compound	symmetry	case	experimental value	theory	remark	result
rock-salt PbTe	Fm3̄m	-1.2% axial strain in the [001] direction	unstrained PbTe (Fm-3m): highest zone-centre phonon 31.69 cm⁻¹ (300 K, zone-centre TO phonon)	PBEsol	without LO-TO splitting	highest-frequency Γ mode without LO–TO splitting 58 cm-1
Y₂BiO₂	I4/mmm	-0.75% (001) biaxial strain	-	LDA	doubtful	density of states within about 0.2 eV of the Fermi energy 0.117 states/eV per atom
Zr₂NbV₂Re	C2/m	-	-	PET-MAD-S 1.6 (machine-learned potential)	-	heat of formation -0.19 eV atom⁻¹
NaAuSe	P4/nmm	-	-	PBE	-	heat of formation -0.46 eV atom⁻¹
BaSr2Ti2SnO9	P3m1	+3% biaxial strain in the (11-20) plane	-	PET-OMat-S (machine-learned potential)	-	volume 13.7 Å^3/atom
zinc-blende GaN	-	+0.75% (001) biaxial strain	-	LDA	doubtful: it includes the strain energy of another functional's geometry	strain energy 6.587 meV per atom
Ge₃SiO₈	C2	+1% (001) biaxial strain	-	LDA	-	electron effective mass 0.47 mₑ
GeSi₉	I4̄m2	-	-	GFN1-xTB (tight binding)	-	elastic tensor component C13 61.27 GPa; elastic tensor component C33 126.0 GPa; elastic tensor component C44 55.72 GPa
Ba₃HfTi₂O₉	P4/mmm	applied [100]–[001] shear of +4.5%	-	r2SCAN	-	calculated band gap Eg 2.13 eV
rock-salt NaCl	Fm-3m	-	band gap 8.6 eV (NaCl structure)	rSCAN	-	calculated band gap Eg 5.90 eV
CSi₅	P3m1	-	-	PET-OMat-S (machine-learned potential)	-	elastic tensor component C44 58.74 GPa; Voigt-Reuss-Hill Poisson ratio ν_VRH 0.244; Vickers hardness (empirical model) 9.232 GPa; isotropic aggregate VP 8.489 km/s; speed of sound (shear waves, polycrystal) 4.942 km/s; elastic-constant Debye temperature TD 636.7 K
Si₅CGe₄	R3m	+2% (0001) biaxial strain	-	SevenNet-0 (machine-learned potential)	-	strain energy 4.346 meV per atom; half-trace of the in-plane stress tensor (compression negative) 1.811 GPa